DFT results

At the DFT-r2SCAN level, FeGaPt₂ (#139) shows a total magnetic moment per atom of 0.87 μB/atom.
At the DFT-r2SCAN level, CoFe₄Zn₄ (#139) shows a maximum atomic magnetic moment μ_max of 2.78 μB, a saturation magnetic polarisation Js of 1.27 T, an absolute spin polarisation at the Fermi level of 18 % and a lowest energy among non-FM spin configurations, referenced to FM of 70.4 meV per magnetic atom.
According to DFT-r2SCAN, DyTm3O6 (R3) has an ε∞ (r2SCAN) of 3.84.
According to DFT-r2SCAN, Ga₄Mn (#229) has an average volume per atom of 17.3 Å^3/atom.
According to r2SCAN+U, NiO₄S (#63) has a modulus of rigidity of 59 GPa and a Young modulus of 146 GPa.
At the r2SCAN+rVV10 level, monoclinic BiO₃Sc shows an energy of the next band above the CBM at the same k-point, relative to the CBM of 0.76 eV, a smallest energy separation to the next band among states near the valence band maximum of 0.02 eV, an effective hole mass mh* along the direction of smallest mass of 2.54 m_0, a maximum eigenvalue of the hole effective-mass tensor of 4.68 m_0, a splitting between the spin-up and spin-down valence band maxima of 0.00 eV and an energy separation between the highest and second-highest valence bands at the VBM k-point of 0.14 eV.
According to DFT-r2SCAN, the (1 1 0) facet of B20 RhSn has a WF of 4.65 eV.
At the r2SCAN+rVV10 level, Tl4ZrS4 (P-1) shows a modulus of rigidity of 16 GPa and a Young modulus of 41 GPa.
At the DD-RSH-CAM with spin-orbit coupling level, SSn (#198) shows a theoretical bandgap energy of 2.10 eV. Experimentally, SSn (orthorhombic, Pnma) has a band gap of 1.1 eV (approximate).
At the DFT-r2SCAN level, HfKS₄Y (#63) shows a ΔHf of -1.96 eV/atom.
According to r2SCAN+rVV10, K2NiF4-type Ca₂GeO₄ has a ΔHf of -2.78 eV/atom.
At the DFT-r2SCAN level, SnZr₂ (#62) shows a B0 of 111 GPa.
At the band alignment (HSE06, as a correction to r2SCAN) level, the (2 1 0) facet of La₂O₆W (#19) (against: InP) shows a ΔEc relative to InP (HSE06) of 1.86 eV, a HSE06 VBO for holes coming from InP of 1.55 eV and a HSE06 limiting barrier height from InP at the most stable surface of 1.55 eV.
At the r2SCAN+rVV10 level, the (211) surface of A15 Nb3Ge (Pm-3n) shows a surface formation energy of 2.27 J/m^2.
At the DFT-r2SCAN level, the (0 0 1) facet of AgBa₃FO₆Te (#11) shows a surface formation energy of 0.42 J/m^2.
At the derived from HSE06, and from the study of self-trapping (r2SCAN, with the carrier's self-interaction removed) level, Li₇Cu(SO₄)₄·4H₂O (#1) shows a theoretical band-gap energy reduced by the depth of the small hole polaron level of 1.78 eV.
At the DFT-r2SCAN level, As₂Hf (#129) shows a total magnetic moment per atom of 0.00 μB/atom.
According to DFT-HSE06, AsGaO₄ (#63) has an average volume per atom of 11.3 Å^3/atom. In the lab, AsGaO4 (P3121) shows a volume of 13.61 Å³/atom (173 K, diffraction).
At the r2SCAN+rVV10 level, BaAg2GeS4 (P3121) (remark: another defect is cheaper) shows a formation energy of the most stable exchange antisite pair of 2.23 eV.
At the DFT-r2SCAN level, B₂O₃Ti₅ (#65) shows a B0 of 221 GPa.
According to DFT-r2SCAN, Tb2Tc3Ga (P63/mmc) has a crystallographic density Dx of 10.28 g cm⁻³, an E_hull (compound itself excluded from the hull) of 11 meV atom⁻¹ and a N(EF) of 0.63 per eV per atom.
At the DFT-r2SCAN level, Hf2AlC MAX phase (P63/mmc) shows a B0 of 145 GPa.
According to DFT-r2SCAN, the (2 1 1) facet of IrOsY (#74) has a surface formation energy of 2.20 J/m^2.
According to DD-r2SCANH, alpha-AlLiO₂ (#166) has a theoretical bandgap energy of 10.67 eV.
According to rev-vdW-DF2, Al₂MgTe₄ (#186) has a ΔHf of -0.54 eV/atom.
According to r2SCAN+rVV10, AlO₄RbTi (#33) has a total magnetic moment per atom of 0.00 μB/atom.
According to DFT-HSE06, BiS₄Sb (#36) has a theoretical Eg (direct) of 1.67 eV.
At the the study of adsorption in HSE06+D4 (starting from r2SCAN's structures) level, the (0 1 0) facet of Al₂As₄BeSi (#7) shows a ΔE_H* (HSE06+D4) of 0.48 eV.
At the r2SCANh level, OsSTe (#198) shows an average volume per atom of 18.3 Å^3/atom.
At the HSEsol level, AgAtMg₂₆Se₂₆ (#216) shows a theoretical bandgap energy of 2.63 eV.
At the DFT-r2SCAN level, As₁₃Ho₁₄Si₃ (#164) shows a ΔHf of -1.60 eV/atom.
At the DFT-r2SCAN level, HfTa2B2C2 (P-6m2) shows a modulus of rigidity of 215 GPa and a Young modulus of 522 GPa.